[DFT (r2SCAN)] LuGeS [P4/nmm]: minimum optical phonon frequency ω_min at the Γ point (imaginary modes negative) = 72.72 cm⁻¹
[evGW0@PBEsol] Al2 N4 Si1 Zn1 [I-42m, #121]: calculated lowest direct band-gap energy E_dir = 4.921 eV
[EAM (force field)] Pd4AuCu [P4/mmm]: minimum optical phonon frequency ω_min at the Γ point (imaginary modes negative) = 59.63 cm⁻¹
[DFT-PBEsol] Ge1 N8 Sc6 Zn1 [P-42m, #111] (remark: without LO-TO splitting): highest phonon wavenumber at q = 0 (without LO–TO splitting) = 686 cm⁻¹
[rev-vdW-DF2] Al1 Cu2 S4 Tl1 [I-4, #82] (remark: doubtful: the gap is so narrow that the bands may be crossed or inverted): calculated band gap = 0.13 eV
[PET-OMAD-S (machine-learned potential)] As4 Be1 Sn2 Zn1 [I-42m, #121]: incompressibility = 61 GPa
[DFT-PBEsol] PtCo3Al4 [P4/mmm]: volume = 12.0 Å3/atom
[LAK] ZrWVN2 [Cc] (remark: doubtful: it includes the strain energy of another functional's geometry): ΔEf = -0.85 eV/atom
[DFT (r2SCAN)] Mg3ZnS4 [Cmmm]: mean phonon thermal conductivity κph at a temperature of 300 K = 3.138 W/m·K, average κL at 300 K (isotopically pure) = 3.167 W/m·K
[DD-PBE0] Cd3 Mg1 S4 [P-43m, #215], (001)-plane biaxial strain: -0.8%: calculated lowest direct band-gap energy E_dir = 2.969 eV
[r²SCAN+D3(BJ)] S1 Sn1 Te1 [P63mc, #186], +1% uniaxial strain parallel to [1-100] (remark: without LO-TO splitting): highest phonon wavenumber at q = 0 (without LO–TO splitting) = 286 cm⁻¹
[DFT (r2SCAN)] chalcopyrite zinc tin phosphide, (100)-plane biaxial strain: +1.6%: minimum optical phonon frequency ω_min at the Γ point (imaginary modes negative) = 86.89 cm⁻¹, mean phonon thermal conductivity κph at a temperature of 300 K = 32.74 W/m·K, κph(300 K) perpendicular to the c axis = 32.23 W/m·K, κL along the c axis at 300 K = 33.76 W/m·K, average κL at 300 K (isotopically pure) = 37.07 W/m·K [measured: unstrained ZnSnP2 (I-42d): thermal conductivity 4.2 W/(m K) (polycrystal, 300 K, flash thermal diffusivity)]
[DFT-PBEsol] Br2 Cl4 Cs2 Hf1 [I4/mmm, #139]: incompressibility = 11 GPa
[r²SCAN+D3(BJ)] vulcanite CuTe [Pmmn]: minimum optical phonon frequency ω_min at the Γ point (imaginary modes negative) = 72.62 cm⁻¹
[DFT (LDA)] chalcopyrite AgAlS2 [I-42d]: volume = 20.1 Å3/atom [measured: volume 20.80 Å³/atom (diffraction)]
[DFT (LDA)] Al1 As5 Ga2 La2 [I-4m2, #119]: DOS within ~0.2 eV of EF = 0.151 states/eV per atom
[DFT-PBEsol] Ge1 K1 O3 [P4mm, #99], at the lattice parameters of KSnO3 (remark: doubtful: the average over energy may be far from the value at the Fermi level itself, and can even change the other way): DOS within ~0.2 eV of EF = 1.699 states/eV per atom
[DFT (r2SCAN)] Al1 As4 Ga2 In1 [P-42m, #111] (remark: doubtful): static relative permittivity = 13.2
[DFT (r2SCAN)] InN [R3m]: density = 6.854 g/cm^3, avg. NN distance rNN = 2.163 Å, cell length a = 3.539 Å, lattice parameter c = 43.15 Å, average distance from the In site to its 4 nearest neighbors = 2.164 Å [measured: InN (P63mc): density 6.88 g/cm³]
[DFT-PBEsol] Ag1 Au1 W10 [C2/m, #12]: elastic Debye temperature θD = 259.6 K
[r²SCAN-L] Hf2 Mg1 Zr1 [P4mm, #99]: volume = 22.4 Å3/atom
[hybrid DFT (HSE06)] C2 O6 Sr1 Zn1 [R-3, #148], (10-10)-plane biaxial strain: +1.5%: calculated band gap = 5.95 eV
[rVV10] MoBr6 [R-3], at 2 GPa (remark: without LO-TO splitting): highest phonon wavenumber at q = 0 (without LO–TO splitting) = 226 cm⁻¹
[vdW-DF-cx] Cu2 Ni1 O4 Pb1 [P2/m, #10] (remark: not the ground state; doubtful: it includes the strain energy of another functional's geometry): ΔEf = -0.69 eV/atom